r²SCAN with independent particles and HSE06's gap, where absorption reaches 1 per μm gives SbSe₂ (C2/m) (gap: HSE06, wavelength: 589, thickness: 500) (remark: by direct transitions alone, 0.18 eV above the indirect gap) a threshold energy hν for an absorption coefficient of 1 per micron of 1.48 eV.

r²SCAN, from the optical spectrum gives Pr₃Pd₂Ge₃ (Cmcm) a plasma frequency of the conduction electrons of 2.34 eV.

r²SCAN+U gives calcite-type FeBO₃ (R3̄c) a rigidity modulus of 104 GPa and a Young's modulus of 264 GPa. Experimentally, FeBO3 (R-3c) has a shear modulus of 115.1 GPa (trigonal, 298 K, Hill average from measured single-crystal stiffnesses, Brillouin scattering).

HSE predicts that LiSrLaF₆ (P6̄) has a net magnetic moment μ of 0.00 Bohr magnetons per atom.

r²SCAN+rVV10 gives Sr₂Y₃Te₆ (C2/m) a lowest plasma energy ħω_p over all polarisations of 2.26 eV, a ratio of the two largest principal plasma energies (smaller/larger) of 0.94, a solar absorptance α_s (flat surface) of 74 %, a luminous transmittance in daylight (10 nm film) of 73 %, a LSPR quality factor −ε′/ε″ (λ = 633 nm) of 0.00 and an optical reflectance for 633 nm light of 21 %.

r²SCAN predicts that wurtzite CdO has a rigidity modulus of 15 GPa and a Young's modulus of 44 GPa.

r²SCAN gives Li₂Th₂Zn₁₅ (R3̄m) a net magnetic moment μ of 0.00 Bohr magnetons per atom.

revTPSS predicts that Co₂NiGe₂ (Pmma) has a ρ_calc of 8.84 g/cm^3 and a DOS at E_F of 0.56 per eV per atom.

r²SCAN predicts that FeB-type TiB has a net magnetic moment μ of 0.00 Bohr magnetons per atom.

HSE gives ZnIn2SnP4 (I-42m) an electron complexity factor (HSE06) of 0.9, a minimum eigenvalue of the electron effective mass tensor at the HSE06 level of 0.10 m_0, a HSE06 electron effective mass along the heaviest direction of 0.11 m_0, a smallest HSE06 direct gap between the first and second conduction bands near the band edge of 0.66 eV, an assured Fermi surface complexity factor for electrons from HSE06 of 0.9 and an assured DOS mass m_d* for electrons from HSE06 of 0.10 m_0.

r²SCAN gives Zr₂Al₃ (Fdd2) a rigidity modulus of 76 GPa and a Young's modulus of 187 GPa.

the bands' velocities (r²SCAN, with PBEsol's spin-orbit correction) gives Ge₅Te₆ (R3̄m) a r²SCAN intraband plasma frequency with spin-orbit coupling correction, if any of 2.81 eV.

r²SCAN predicts that the YRu₂Al₁₀(110) surface (Cmcm) has a γ_surf of 1.59 J/m^2.

r²SCAN predicts that TbFeAl (Amm2) has a rigidity modulus of 52 GPa and a Young's modulus of 129 GPa.

r²SCAN gives CuAs₂O₆ (C2/m) a net magnetic moment μ of 0.00 Bohr magnetons per atom.

r²SCAN+rVV10 predicts that the Ba₃ZnO₄(011̄5) surface (R3̄c) (remark: perhaps lowered by a distortion) has a γ_surf of 0.87 J/m^2.

r²SCAN gives CaGeN (P-3m1) a net magnetic moment μ of 0.00 Bohr magnetons per atom.

r²SCAN predicts that L12 PaIr₃ has an average volume per atom of 16.8 Å³ per atom. Measurements on it find a volume of 16.57 Å³/atom (diffraction).

r²SCAN predicts that the (321) surface of V6GeSi (Pm-3) has a γ_surf of 2.50 J/m^2.

r²SCAN predicts that the TaMnPd₆(111) surface (P4/mmm) has a work function Φ of 4.55 eV.

r²SCAN gives Zr₃B₄ (Immm) a charge-current spin polarization P_j (majority spin positive) of 3 %, a smallest unscreened plasma frequency for any polarisation direction of 3.20 eV, a maximum directional plasma frequency ω_p,max of 5.47 eV, a ρ × λ of 13.8 10⁻¹⁶ Ω m², a product of bulk resistivity and mean free path along the most favourable axis of 8.7 10⁻¹⁶ Ω m² and a ρλ figure of merit along the least favorable axis of 25.1 10⁻¹⁶ Ω m².

r²SCAN+rVV10 gives FeSbS (P2₁/c) an average volume per atom of 16.3 Å³ per atom. Experimentally, FeSbS (P21/c) has a volume of 16.59 Å³/atom (diffraction).

r²SCAN+rVV10 gives CdInSbTe (Pca2₁) (temperature: 300) a κ_L along c at 300 K (r2SCAN-BTE) of 3.94 W/mK.

r²SCAN gives the (011) surface of KYSiS4 (P21) a γ_surf of 0.28 J/m^2.